{"formula": "VNb2TaTe8", "sg": "R3m", "xc": "r2SCAN", "G-modulus [GPa]": 17, "Young modulus [GPa]": 41}
{"formula": "SnIn2Y", "sg": "P4/mmm", "xc": "r2SCAN", "G-modulus [GPa]": 22, "Young modulus [GPa]": 59}
{"formula": "La2Ba2Se5", "sg": "Cmce", "xc": "r²SCAN+rVV10", "G-modulus [GPa]": 25, "Young modulus [GPa]": 66}
{"formula": "rutile SnO2", "sg": "P42/mnm", "case": "no spin", "xc": "r2SCAN", "G-modulus [GPa]": 97.8, "Young modulus [GPa]": 253, "observed": "SnO2 (P42/mnm): shear modulus 98 GPa (polycrystal, ultrasonic), Young's modulus 230 GPa (typical, dense ceramic)"}
{"formula": "Ti4AlN3 MAX phase", "xc": "r2SCAN", "G-modulus [GPa]": 164, "Young modulus [GPa]": 391, "observed": "shear modulus 127 GPa (polycrystal, under 1 vol% TiN), Young's modulus 310 GPa"}
{"formula": "AuCo3Sb12", "sg": "R-3", "xc": "LDA", "G-modulus [GPa]": 48, "Young modulus [GPa]": 122}
{"formula": "Al6Fe5", "sg": "Immm", "xc": "r²SCAN+rVV10", "G-modulus [GPa]": 81, "Young modulus [GPa]": 201}
{"formula": "Au3Cd5", "sg": "I4/mcm", "xc": "r2SCAN", "G-modulus [GPa]": 26, "Young modulus [GPa]": 70}
{"formula": "FeTi2Si2", "sg": "C2/m", "xc": "r2SCAN", "G-modulus [GPa]": 99, "Young modulus [GPa]": 243}
{"formula": "Zr2Co2Pb", "sg": "P4/mbm", "xc": "r2SCAN", "G-modulus [GPa]": 67, "Young modulus [GPa]": 171}
{"formula": "Al8SiO14", "sg": "Cm", "xc": "r2SCAN", "G-modulus [GPa]": 104, "Young modulus [GPa]": 262}
{"formula": "Zn2Ni3O8", "sg": "C2/m", "xc": "r²SCAN+U", "G-modulus [GPa]": 57, "Young modulus [GPa]": 153}
{"formula": "YCo2Ga3", "sg": "P6/mmm", "xc": "r2SCAN", "G-modulus [GPa]": 65, "Young modulus [GPa]": 166}
{"formula": "Ta2BS", "sg": "P6_3/mmc", "xc": "r2SCAN", "G-modulus [GPa]": 130, "Young modulus [GPa]": 320}
{"formula": "IrTaTi4", "sg": "C2/m", "xc": "r2SCAN", "G-modulus [GPa]": 65, "Young modulus [GPa]": 172}
{"formula": "Co3Mn2Si", "sg": "P6_3/mmc", "xc": "r2SCAN", "G-modulus [GPa]": 84, "Young modulus [GPa]": 216}
{"formula": "anti-NiAs-type NbN", "xc": "r2SCAN", "G-modulus [GPa]": 213, "Young modulus [GPa]": 527, "observed": "NbN (hexagonal epsilon, P63/mmc): shear modulus 201 GPa (ceramic, 300 K, ultrasonic measurements); NbN (ε, hexagonal, P63/mmc): Young's modulus 480 GPa"}
{"formula": "Sn4NaTe5", "sg": "Immm", "xc": "r²SCAN+rVV10", "G-modulus [GPa]": 20, "Young modulus [GPa]": 52}
{"formula": "Cu2CdGeSe2S2", "sg": "Pmn21", "xc": "r2SCAN", "G-modulus [GPa]": 26, "Young modulus [GPa]": 70}
{"formula": "CoCO3", "sg": "R-3c", "xc": "r2SCAN", "G-modulus [GPa]": 61, "Young modulus [GPa]": 158}
{"formula": "NbMoO4", "sg": "Cmmm", "xc": "r2SCAN", "G-modulus [GPa]": 78, "Young modulus [GPa]": 209}
{"formula": "Fe13Rh3", "sg": "P4/mmm", "xc": "r2SCAN", "G-modulus [GPa]": 85, "Young modulus [GPa]": 224}
{"formula": "Sn3Pd4Sr2", "sg": "Cmce", "xc": "r2SCAN", "G-modulus [GPa]": 28, "Young modulus [GPa]": 76}
{"formula": "In4PtLa", "sg": "Cmcm", "xc": "r2SCAN", "G-modulus [GPa]": 33, "Young modulus [GPa]": 86}
{"formula": "wolframite WNiO4", "xc": "r2SCAN", "G-modulus [GPa]": 75, "Young modulus [GPa]": 196}
{"formula": "Cu2YSi2", "sg": "I4/mmm", "xc": "r2SCAN", "G-modulus [GPa]": 80, "Young modulus [GPa]": 198}
{"formula": "ZnCd2Te2Se", "sg": "P3m1", "xc": "r²SCAN+rVV10", "G-modulus [GPa]": 16, "Young modulus [GPa]": 44}
{"formula": "GaInCuAgTe4", "sg": "I-4", "xc": "r2SCAN", "G-modulus [GPa]": 20, "Young modulus [GPa]": 52}
{"formula": "Nb4NiGa", "sg": "P4/mcc", "xc": "r2SCAN", "G-modulus [GPa]": 104, "Young modulus [GPa]": 264}
{"formula": "Bi2Se", "sg": "P-3m1", "xc": "r²SCAN+D4", "G-modulus [GPa]": 18, "Young modulus [GPa]": 46}
{"formula": "β-SrCN2", "xc": "r2SCAN", "G-modulus [GPa]": 13, "Young modulus [GPa]": 36}
{"formula": "Sn5Cu6", "sg": "C2/c", "xc": "r2SCAN", "G-modulus [GPa]": 42, "Young modulus [GPa]": 110, "observed": "shear modulus 32.68 GPa (293 K, from Young's modulus and Poisson's ratio measured in compression), Young's modulus 85.56 GPa (293 K, static compression test)"}